Within GGA-PBEsol, cubic Hf (Fm-3m) is found to have a K_0 of 109 GPa. When Hf (P63/mmc) is measured, the bulk modulus is 108.9 GPa (298 K).
Within optB88-vdW, zinc blende SiGe is found to have a K_0 of 71 GPa.
Within GGA-PBEsol, tetragonal BaSrW2O8 (I-4) is found to have a K_0 of 67 GPa.
Within MACE-MPA-0 (machine-learned potential), LaY3O6 (Pm) is found to have a K_0 of 124 GPa.
Within PET-MAD-S 1.6 (machine-learned potential), trigonal TaSi4C5 (P3m1) is found to have a K_0 of 207 GPa.
monoclinic YGaO3 (C2/m) was studied in SevenNet-l3i5 (machine-learned potential), where its K_0 equals 128 GPa.
Ga3AlP2Sb2 (Amm2) was studied in MACE-MPA-0 (machine-learned potential), where its K_0 equals 63 GPa.
rhombohedral Sn2SeTe (R-3m) was studied in optB88-vdW, where its K_0 equals 46 GPa.
Within GGA-PBEsol, L12 TiZn3 (Pm-3m) (on the lattice of TiPd3) is found to have a K_0 of 111 GPa.
rutile CoF2 was studied in SevenNet-l3i5 (machine-learned potential), where its K_0 equals 94 GPa. Measurements on CoF2 (P42/mnm) find a bulk modulus of 104 GPa (at room temperature, by x-ray diffraction under pressure).
Within PET-OMat-S (machine-learned potential), Pb3Si (P3m1) (remark: doubtful: it relaxed to a cell whose proportions differ from the given one's by over 8%) is found to have a K_0 of 29 GPa.
cubic perovskite SrSnO3 was studied in PET-MAD-S 1.6 (machine-learned potential), where its K_0 equals 160 GPa.
Within PBEsol+U, half-Heusler ScNiBi (F-43m) is found to have a K_0 of 102 GPa.
Within AM05, hexagonal SrLa (P-6m2) is found to have a K_0 of 22 GPa.
trigonal Cu2InGaO4 (P-3m1) was studied in r2SCAN meta-GGA, where its K_0 equals 153 GPa.
Within GGA-PBEsol, Si-I is found to have a K_0 of 94 GPa. Measurements on it find a bulk modulus of 99 GPa (experimental reference value).
rock salt LaSb was studied in MACE-MPA-0 (machine-learned potential), where its K_0 equals 50 GPa. Experimentally, LaSb (Fm-3m) has a bulk modulus of 71.5 GPa (powder, high-pressure X-ray diffraction).
cubic InLa (Pm-3m) (in the unit cell of ThLa) was studied in GGA-PBEsol, where its K_0 equals 39 GPa.
Within SevenNet-0+D3(BJ) (machine-learned potential), Na3AlSiSe (Ima2) is found to have a K_0 of 28 GPa.
Within PET-MAD-S 1.6 (machine-learned potential), V2SeS (Imm2) is found to have a K_0 of 147 GPa.
Within PET-OMAD-S+D3(BJ) (machine-learned potential), Cd2ZnTe3 (Imm2) is found to have a K_0 of 48 GPa.
Within DFT-LDA, LiCaBi (F-43m) is found to have a K_0 of 32 GPa.
Within PET-OMat-S (machine-learned potential), tetragonal PbSnTe2 (P4/mmm) is found to have a K_0 of 38 GPa.
rhombohedral Na2Li2SSe (R3m) was studied in SevenNet-0 (machine-learned potential), where its K_0 equals 28 GPa.
Within SevenNet-0 (machine-learned potential), MgHg7O8 (P3m1) is found to have a K_0 of 83 GPa.
orthorhombic YSc2InN4 (Cmme) was studied in PET-MAD-S 1.6+D3(BJ) (machine-learned potential), where its K_0 equals 185 GPa.
tetragonal SnSiO4 (P-421m) (in the unit cell of SnGeO4) was studied in r2SCAN meta-GGA, where its K_0 equals 150 GPa.
Within PET-OMat-S (machine-learned potential), Zn2Ga2C3 (R3m) is found to have a K_0 of 123 GPa.
Within PET-OMat-S (machine-learned potential), monoclinic Cr4TiVC4 (C2/m) is found to have a K_0 of 204 GPa.
cubic Cr (Im-3m) was studied in GGA-PBE, where its K_0 equals 264 GPa. In experiments on Cr (Im-3m), the bulk modulus is 160.2 GPa.
Al3Ga4As7 (R3m) was studied in GFN1-xTB (tight binding), where its K_0 equals 60 GPa.
wurtzite InP (P63mc) was studied in GGA-PBEsol, where its K_0 equals 67 GPa. As measured, InP (zincblende, F-43m) has a bulk modulus of 71.1 GPa (ultrasonic).